{"formula": "YAlN2", "sg": "P3m1", "case": "+3% biaxial strain in the (0001) plane, other dimensions held", "xc": "GW (G0W0@PBE)", "calculated energy gap [eV]": 2.6}
{"formula": "Au", "sg": "Fm-3m", "case": "+2% biaxial strain in the (001) plane", "experimental value": "unstrained Au (Fm-3m): band gap 0 eV (a metal, no gap)", "xc": "PBEsol", "calculated energy gap [eV]": 0.0}
{"formula": "HgCdSSe", "sg": "No. 156", "xc": "HSE06+D3(BJ)", "calculated energy gap [eV]": 0.8}
{"formula": "antifluorite Na2Te", "case": "at 1.5 GPa", "xc": "GLLB-SC", "calculated energy gap [eV]": 4.7}
{"formula": "GaAs", "case": "+4.5% biaxial (001) strain at constant perpendicular cell length", "experimental value": "unstrained GaAs (F-43m): band gap 1.42 eV (298 K, direct)", "xc": "PBE+SOC", "remark": "doubtful: so small a gap may close between the k-points", "calculated energy gap [eV]": 0.0}
{"formula": "Ag2BaS2", "sg": "No. 164", "xc": "HSE06", "calculated energy gap [eV]": 2.0}
{"formula": "B1 BaS", "case": "at 0.5 GPa", "experimental value": "BaS (rock salt, Fm-3m) at ambient pressure: band gap 3.8 eV", "xc": "PBEsol", "calculated energy gap [eV]": 2.0}
{"formula": "cubic K3Sb", "experimental value": "band gap 1.4 eV (cubic, p-type)", "xc": "HSE06@PBE", "calculated energy gap [eV]": 1.4}
{"formula": "rock salt SrTe", "sg": "No. 225", "experimental value": "smallest direct gap 3.6 eV (optical spectroscopy)", "xc": "SCAN", "calculated energy gap [eV]": 2.1}
{"formula": "alpha-KHF2", "sg": "I4/mcm", "xc": "PBEsol", "calculated energy gap [eV]": 7.1}
{"formula": "SiGeO4", "sg": "I41md", "xc": "PBEsol", "calculated energy gap [eV]": 3.0}
{"formula": "ZnLiN", "sg": "No. 216", "experimental value": "band gap 1.98 eV (photoacoustic spectroscopy)", "xc": "LDA", "calculated energy gap [eV]": 0.7}
{"formula": "CdLa", "sg": "No. 166", "xc": "LDA", "calculated energy gap [eV]": 0.0}
{"formula": "W7Ti", "sg": "Pm-3", "xc": "PBEsol", "calculated energy gap [eV]": 0.0}
{"formula": "γ-CuBr", "sg": "F-43m", "case": "at 1 GPa", "experimental value": "CuBr (F-43m) at ambient pressure: band gap 3.08 eV", "xc": "B3LYP", "calculated energy gap [eV]": 1.9}
{"formula": "Zn2BeS2Se", "sg": "No. 156", "xc": "HSE06@PBE", "calculated energy gap [eV]": 3.1}
{"formula": "KNO3", "sg": "R3m", "case": "at 16 GPa", "xc": "GW (G0W0@PBE)", "calculated energy gap [eV]": 6.4}
{"formula": "Heusler SnPd2Lu", "experimental value": "band gap 0 eV (BiF3 type, a metal, no gap)", "xc": "r2SCAN", "calculated energy gap [eV]": 0.0}
{"formula": "Ni2ScSi2", "sg": "No. 69", "xc": "LDA", "calculated energy gap [eV]": 0.0}
{"formula": "AlGa2PAs2", "sg": "No. 119", "xc": "LDA", "calculated energy gap [eV]": 1.1}
{"formula": "GaSc2N3", "sg": "No. 139", "case": "in the Sc2AlN3 lattice", "xc": "PBE", "calculated energy gap [eV]": 0.4}
{"formula": "B11 TiAg", "sg": "P4/nmm", "case": "+3% biaxial strain in the (001) plane, other dimensions held", "xc": "r2SCAN", "calculated energy gap [eV]": 0.0}
{"formula": "B2 IrAl", "sg": "No. 221", "xc": "PBEsol+SOC", "calculated energy gap [eV]": 0.0}
{"formula": "CuAl2", "sg": "No. 71", "experimental value": "CuAl2 (CuAl2 type, I4/mcm): band gap 0 eV (a metal, no gap)", "xc": "PBEsol", "calculated energy gap [eV]": 0.0}